DFT results

crystal & symmetry & case & method & result & measured \\
\hline
ordered Zr$_{0.5}$Ti$_{0.5}$Si & Pmc2$_{1}$ & - & PBEsol & lattice constant a 3.698 Å; lattice constant b 5.136 Å; lattice constant c 6.737 Å; density 5.067 g/cm³; mean distance to the nearest neighbour 2.527 Å & - \\
3R-CaSi$_{2}$ & - & biaxially strained by +2.4% in the (0001) plane & PBEsol & lattice constant a 3.901 Å; lattice constant c 15.52 Å; density 2.344 g/cm³; mean distance to the nearest neighbour 2.654 Å; shortest distance from Si to its first shell of neighbours 2.448 Å; longest distance from Si to its first shell of neighbours 2.448 Å & unstrained CaSi2 (3-layer polytype, R-3m): a = 3.825, c = 15.882 Å (powder X-ray diffraction); unstrained CaSi2 (hexagonal, R-3m): density 2.456 g/cm³ \\
Co4PtGe & P-6m2 & - & r2SCAN & lattice constant a 4.113 Å; lattice constant c 5.089 Å; density 11.22 g/cm³; mean distance to the nearest neighbour 2.425 Å & - \\
SrPbTi$_{2}$O$_{6}$ & Fm-3m & ε_[111] = -0.75%, uniaxial & PBE & lattice constant a 7.901 Å; density 6.552 g/cm³; mean distance to the nearest neighbour 2.137 Å; shortest distance from O to its first shell of neighbours 1.975 Å; longest distance from O to its first shell of neighbours 1.975 Å; mean transverse strain 0.189 % & - \\
B$_{3}$NPAs & Cm & - & PBEsol & lattice constant a 15.93 Å; lattice constant b 3.082 Å; lattice constant c 5.344 Å; density 4.090 g/cm³; mean distance to the nearest neighbour 1.752 Å; β of the conventional cell 109.4 ° & - \\
Co$_{6}$ZrSiGe$_{5}$ & P-6m2 & - & PBEsol & lattice constant a 4.979 Å; lattice constant c 7.657 Å; density 8.445 g/cm³; mean distance to the nearest neighbour 2.405 Å; shortest distance from Zr to its first shell of neighbours 2.613 Å; longest distance from Zr to its first shell of neighbours 3.155 Å & - \\
Mg$_{2}$ZnCd$_{3}$SSe$_{5}$ & P3m1 & - & PBE & lattice constant a 4.243 Å; lattice constant c 20.90 Å; density 4.475 g/cm³; mean distance to the nearest neighbour 2.580 Å & - \\
TiVO$_{4}$ & I-4m2 & input structure in space group I-4m2 & PBE & lattice constant a 3.771 Å; lattice constant c 9.577 Å; density 3.970 g/cm³; mean distance to the nearest neighbour 1.929 Å; shortest distance from V to another atom 1.922 Å & - \\
MoTaTe$_{4}$ & P-6m2 & biaxially strained by +2% in the (0001) plane & rev-vdW-DF2 & lattice constant a 3.678 Å; lattice constant c 13.71 Å; density 8.140 g/cm³; mean distance to the nearest neighbour 2.781 Å; shortest distance from Te to its first shell of neighbours 2.759 Å; longest distance from Te to its first shell of neighbours 2.803 Å & - \\
LuTaO4 & P2/c & +1.5% biaxial strain in the (001) plane & PBE & lattice constant a 5.081 Å; lattice constant b 5.841 Å; lattice constant c 5.188 Å; density 9.068 g/cm³; mean distance to the nearest neighbour 1.988 Å; shortest distance from Lu to its first shell of neighbours 2.195 Å & LuTaO4 (M'-type fergusonite, P2/a, P2/c): a = 5.237, b = 5.424, c = 5.058 Å (ceramic, P2/a setting, powder XRD, on the paper's own axes); unstrained LuTaO4 (phase not stated): density 9.75 g/cm³ \\
Ba$_{2}$SrTi$_{3}$O$_{9}$ & P4mm & biaxially strained by -0.8% in the (001) plane & LDA & lattice constant a 3.880 Å; lattice constant c 11.88 Å; density 6.034 g/cm³; mean distance to the nearest neighbour 2.070 Å; shortest distance from O to its first shell of neighbours 1.842 Å; longest distance from O to its first shell of neighbours 2.122 Å & - \\
GeSi$_{2}$O$_{6}$ & C222 & ε_[001] = -0.8%, uniaxial & PBE & lattice constant a 5.182 Å; lattice constant b 9.140 Å; lattice constant c 5.653 Å; density 2.788 g/cm³; mean distance to the nearest neighbour 1.637 Å; shortest distance from O to its first shell of neighbours 1.620 Å & - \\